First-principles data

Al₁₀Ir₂Ca (Cmcm) by DFT-r2SCAN -> density 5.47 g/cm³, energy above competing phases -31 meV/atom, cohesive energy 4.60 eV/atom, states at Fermi level 0.15 per eV per atom
LaTc2Ge2 (C2/m) by DFT-r2SCAN -> density 8.23 g/cm³, energy above competing phases -8 meV/atom, cohesive energy 5.41 eV/atom, states at Fermi level 0.43 per eV per atom
Pd₂CoF₉ (P3̄) by DFT-r2SCAN -> volume 12.3 Å³/atom
lithium zinc orthophosphate (Pna2₁) by DFT-r2SCAN -> density 3.35 g/cm³, energy above competing phases -21 meV/atom, cohesive energy 4.86 eV/atom
ordered Mg₀.₇₅Zn₀.₂₅Se (P4̄3m), (331)-oriented surface by r²SCAN+rVV10 -> surface energy 0.76 J/m2
VHfO₄ (P2/c) by DFT-HSE06 -> calculated least direct gap 2.94 eV, calculated band gap with spin-orbit coupling 2.78 eV
KNa2 (P-3m1) by DFT-r2SCAN -> volume 48.9 Å³/atom; vs measured: KNa2 (P63/mmc): volume 49.76 Å³/atom (diffraction)
hemimorphite (Zn₄Si₂O₇(OH)₂·H₂O), (101)-oriented surface by DFT-r2SCAN -> surface energy 0.67 J/m2
PdTmP (Pnma) by r²SCAN+rVV10 -> density 9.95 g/cm³, energy above competing phases -25 meV/atom, states at Fermi level 0.02 per eV per atom
KLaSe2 (R-3m) by DFT-r2SCAN -> volume 32.4 Å³/atom
AlNi₆Co (P4/mmm) by DFT-r2SCAN -> net moment 0.66 μB/atom
AgTmTe₂ (P3̄m1), (0001)-oriented surface by DFT-r2SCAN -> surface energy 0.37 J/m2
GaHg₂LiS₄ (I4̄2m) by DFT-r2SCAN -> energy of formation -0.70 eV/atom
α-diterbium trisulfide, wavelength: 950, thickness: 2000, diameter: 20, bias: 3, gap: HSE06, bands: semilocal by a photodiode's simulation (drift-diffusion, with HSE06's gap and AMSET on r²SCAN's bands) -> photodiode bandwidth 1.69 GHz, quantum efficiency at 950 nm 2 %, bandwidth-efficiency product 0.03 GHz, saturation current density 398.6 A/cm²
CuZr₃O (Cmcm) by r²SCAN with the coupling to phonons -> Sommerfeld coefficient γ in r2SCAN, with any correction for spin-orbit coupling 15.02 mJ/(mol K²)
PdBi₂O₄ (P4/ncc) by DFT-HSE06 -> calculated least direct gap 2.12 eV